Within PET-OMAD-S (machine-learned potential), ordered Mg0.5Cd0.25Hg0.25Te0.75Se0.25 (space group P1, No. 1) is found to have a formation energy of -0.59 eV/atom.
A substitutional sodium impurity at the tantalum site in B-Ta2O5 (1/8 substitution) was studied in vdW-DF2, where its net spin moment of the cell equals 4 μB and its largest spin moment on one atom equals 1.268 μB.
Within BEEF-vdW, ScCuOS (space group R-3m) is found to have a calculated band gap of 1.25 eV.
Hg1 Na1 P1 S4 (100) (space group I-4, No. 82) (6.3 Å slab) was studied in HISS, where its ionization potential equals 6.75 eV.
Within PET-MAD-S 1.6 (machine-learned potential), ordered CdS0.8Se0.2 (space group I-4, No. 82) is found to have a lowest optical phonon at the zone centre (negative if imaginary) of 50.55 cm⁻¹.
The (110) face of V-W-Cr compound VW2Cr3 (space group P4/mmm, No. 123) (6.3 Å slab) was studied in HSE06, where its calculated band gap equals 0.00 eV.
Within r2SCAN+SOC, a substitutional antimony impurity at the germanium site (site 1 of 3) in lanthanum platinum hafnium germanide (La2Pt3HfGe4) (space group C222, No. 21) (1/12 substitution) is found to have a density of states within about 0.4 eV of the Fermi level of 0.344 states/eV per atom.
A neutral yttrium antisite on the potassium site (site 2 of 2) in potassium yttrium bismuth sulfide (K2YBiS4) (space group P2/m, No. 10) (32-atom supercell) was studied in r2SCAN, where its mean outward shift of the defect site's first shell of neighbours equals -0.261 Å and its largest shift of a host atom equals 0.329 Å.
The (010) face of Ta-W-Mo compound Ta2WMo2 (space group Fmm2, No. 42) (9.1 Å slab) was studied in EAM (force field), where its surface energy equals 2.21 J/m2.
Within PBEsol, the neutral indium self-interstitial in indium manganese titanium sulfide (InMnTiS3) (space group Cmcm, No. 63) (36-atom supercell) (remark: not the ground state) is found to have a density of states within about 0.4 eV of the Fermi level of 0.501 states/eV per atom, a spin polarisation near the Fermi level of -22.17 %, a net spin moment of the cell of 10.21 μB and a largest spin moment on one atom of 2.651 μB.
A neutral Mg vacancy (site 2 of 2) in Mg2AgInS4 (space group Cm) (32-atom cell) was studied in PBEsol (remark: doubtful: the moment doesn't fit the electron count, so bands are partly filled on this k-mesh), where its calculated widest gap near the Fermi level equals 0.609 eV and its calculated gap between filled and empty levels equals 0.000 eV.
Within rVV10, a nanosheet of ordered GaSe0.5S0.5 (space group P2/m, No. 10) (1 ML) (remark: doubtful) is found to have a hole mass (harmonic mean over directions) of 2.897 m_e.
Within rVV10, a neutral indium vacancy defect (site 5 of 5) in ordered In0.625Ga0.375Te0.5Se0.5 (space group Cm, No. 8) (48-atom supercell) (remark: doubtful: this method may have relaxed the cell to another structure than the given one) is found to have a net spin moment of the cell of 0.500 μB and a largest spin moment on one atom of 0.154 μB.
Within PBE0, a substitutional iridium impurity at the magnesium site in magnesium oxide (MgO2) (space group Pa-3, No. 205) (1/8 substitution) is found to have a calculated widest gap near the Fermi level of 2.835 eV, a calculated gap between filled and empty levels of 0.000 eV, a net spin moment of the cell of 1 μB and a largest spin moment on one atom of 0.082 μB. Experiment gives MgO2 (Pa-3) an optical gap of 4.41 eV (nanostructure, UV-Vis absorption).
Within HSE06+D3(BJ), Bi2Te2S (space group C2/m) is found to have a volume of 29.5 Å³/atom. In experiments on Bi2Te2S (R-3m), the volume is 32.48 Å³/atom (diffraction).
The (100) face of palladium platinum germanide (Pd2PtGe2) (space group Cmc21, No. 36) (3.8 Å slab) was studied in r2SCAN, where its density of states within about 0.2 eV of the Fermi level equals 0.612 states/eV per atom.